Simulation summary

Compound, Symmetry, System, expt., Method, Remark, Result
fluorite-type cobalt disilicide, Fm-3m, "(111)-oriented surface, film 15.3 angstroms in thickness", -, WC, doubtful: it includes the strain energy of another functional's geometry, surface energy σ 1.68 J/m2
Zn2GeP2Cl2, C2, -, -, PBE+D3(BJ), -, volume per atom 22.2 Å³/atom
Si3Ge3N8, R-3m, -, -, PBEsol, -, static dielectric constant ε_0 14.9
TiNbAlC, P-3m1, "Hf atom occupying a Nb lattice site (HfNb), substituted fraction x = 1/8", -, r2SCAN, -, N(E) within ~0.4 eV of E_F 0.326 states/eV per atom
IrO2, Pa-3, "Cr substituting for Ir, 1 in 8", -, r2SCAN, "doubtful: the cells may be in different spin or electronic states, so their differences needn't come from the stated change", N(E) within ~0.4 eV of E_F 0.430 states/eV per atom; total magnetic moment per cell 2.245 μ_B
byströmite (magnesium antimonate), -, -, "optical gap = 4.3 eV (powder, optical)", PBE0@PBE, -, calculated band gap 3.95 eV
diamond-cubic germanium, Fd-3m, "(110)-oriented surface, 8.0-Å-thick slab passivated with hydrogen", -, PBEsol, -, "distance between the slab's top and bottom atomic planes, not counting H 5.942 Å; smallest separation between two non-hydrogen atoms 2.441 Å"
MnCo, P-6m2, "(11-20)-oriented surface, film 4.9 angstroms in thickness", -, PBEsol, doubtful, avg. NN distance r_NN 2.293 Å; distance between the top and bottom atomic planes of the slab 3.434 Å; shortest interatomic distance d_min 2.277 Å